DFT results

At the r2SCAN level, PbSn2ZnSe3S (Cm) shows a reciprocal of the direction-averaged inverse hole effective mass of 0.418 m_e, a frequency of the highest optical mode at Γ in the computed cell of 247.0 cm-1 and a ΔH_mix relative to PbSn2ZnS4 (Cm) and PbSn2ZnSe4 (Cm) of 7.237 meV/atom.
According to r2SCAN, CaPb4Se4S (I4/m) has an electron effective mass m* of 0.25 m_e.
As measured, CdSe (P63mc) has a volume of 28.05 Å³/atom (diffraction). According to PBEsol+D3, zinc blende cadmium selenide has a cell volume per atom of 27 Å³/atom.
At the PBEsol level, MoCu3Zn2 (P4/mmm) shows a cell volume per atom of 13 Å³/atom.